otavite (cadmium(II) carbonate) (+4.5% biaxial strain parallel to (0001), zero out-of-plane strain) was studied in MS2, where its CBM effective mass equals 0.51 m_e. Within r2SCAN meta-GGA, MgZn3O4 (P3m1) (under biaxial strain of +2.4% in the (0001) plane) is found to have a harmonic mean of the directional hole effective masses of 0.950 m_e. Within r2SCAN meta-GGA, ZrTaSi2 (Pmmm) is found to have a density of states within about 0.2 eV of the Fermi energy of 0.482 states/eV per atom and a mean carrier speed at the Fermi energy of 6.198 10⁵ m/s. In4Al2N5P (P3m1) was studied in r2SCAN meta-GGA, where its average volume per atom equals 15.4 Å³/atom. Y2ScInN4 (P2/m) was studied in PET-OMat-S (machine-learned potential), where its E_f equals -1.29 eV per atom. wurtzite BAs (P63mc) was studied in MACE-MPA-0 (machine-learned potential), where its lowest zone-center optical phonon frequency (negative if imaginary) equals 135.7 cm-1. Within PBEsol+U, Hf3TiO8 (I-42m) is found to have a calculated energy band gap of 3.67 eV. Sc2InN3 (P-3m1) (under biaxial strain of +2% in the (0001) plane) was studied in DFT-LDA, where its strain energy equals 13.10 meV/atom and its mean in-plane stress (negative in compression) equals 9.008 GPa. Within SevenNet-l3i5+D3(BJ) (machine-learned potential), LuSi2NbO8 (I-4m2) (under biaxial strain of -3% in the (001) plane) is found to have a strain energy of 26.43 meV/atom and a mean in-plane stress (negative in compression) of -13.51 GPa. A two-dimensional (2D) nanosheet of WSSe (biaxial strain ε∥ = +1%) was studied in DFT (PBEsol), where its lowest zone-center optical phonon frequency (negative if imaginary) equals 201.3 cm-1. Fe2Co3Ag3 (P4mm) (+1.5% [001] uniaxial strain, lateral dimensions fixed) was studied in r2SCAN+rVV10, where its density of states within about 0.2 eV of the Fermi energy equals 0.633 states/eV per atom and its largest single-site spin moment (m_max) equals 3.139 μB. In3Se2S (Cm) (+1% biaxial strain in the (100) plane) was studied in PET-OMAD-S+D3(BJ) (machine-learned potential), where its average volume per atom equals 26.8 Å³/atom. TaNbRu5Ir (Pmm2) was studied in PET-OMat-S (machine-learned potential) (remark: without LO-TO splitting), where its top zone-centre optical mode equals 192 cm-1. Within DFT (PBE), Cd5HgZn2Se8 (P3m1) is found to have a lattice parameter a of 4.302 Å, a cell length c of 28.33 Å, a density of 5.576 g/cm^3, a mean nearest-neighbour distance of 2.618 Å, a minimum first-shell distance around Cd of 2.662 Å and a distance from Cd to its farthest first-shell neighbor of 2.687 Å. barium vanadium trisulfide (BaVS3) (P63/mmc) was studied in DFT (PBEsol), where its density equals 4.515 g/cm^3, its mean nearest-neighbour distance equals 2.539 Å, its lattice parameter a equals 6.585 Å, its cell length c equals 5.572 Å and its V-site bond length averaged over the 6 nearest neighbours equals 2.351 Å. As measured, it has a density of 4.28 g/cm³ (hexagonal, X-ray diffraction) and a = 6.72, c = 5.61 Å (hexagonal, 298 K). Mg5Hg3S4Se4 (R3m) (under biaxial strain of +3% in the (0001) plane) was studied in DFT (PBE), where its average volume per atom equals 27.3 Å³/atom. PtNiSi2 (Pmc21) (+2% biaxial strain in the (010) plane) was studied in DFT (PBEsol), where its density of states within about 0.2 eV of the Fermi energy equals 0.227 states/eV per atom. Ga4AlBSb6 (Cm) was studied in WC (remark: doubtful: it includes the strain energy of another functional's geometry), where its E_f equals 0.03 eV per atom. Within DFT (PBE), Co2RhNiP2 (P-62m) (+2% uniaxial strain along [0001], other dimensions held) is found to have a mean nearest-neighbour distance of 2.278 Å, a minimum first-shell distance around Rh of 2.226 Å and a distance from Rh to its farthest first-shell neighbor of 2.404 Å. strontium lanthanum gallate (SrLaGaO4) (I4mm) (under uniaxial strain of +1% in the [110] direction) was studied in DFT (PBEsol), where its low-frequency dielectric constant equals 33.1. When unstrained SrLaGaO4 (I4/mmm) is measured, the static permittivity is 22. Within r2SCAN+rVV10, Pt2Ge (P63/mmc) (at 15 GPa) is found to have a density of states within about 0.2 eV of the Fermi energy of 0.531 states/eV per atom. Within SevenNet-l3i5 (machine-learned potential), Al2TaNbO8 (Cm) (remark: without LO-TO splitting) is found to have a top zone-centre optical mode of 918 cm-1. alpha-zirconium nitride bromide was studied in MACE-MPA-0+D3(BJ) (machine-learned potential), where its average volume per atom equals 21.1 Å³/atom. Experiment gives it a volume of 21.37 Å³/atom (diffraction). Hg2SeTe (P3m1) was studied in DFT (PBEsol), where its average volume per atom equals 31.8 Å³/atom.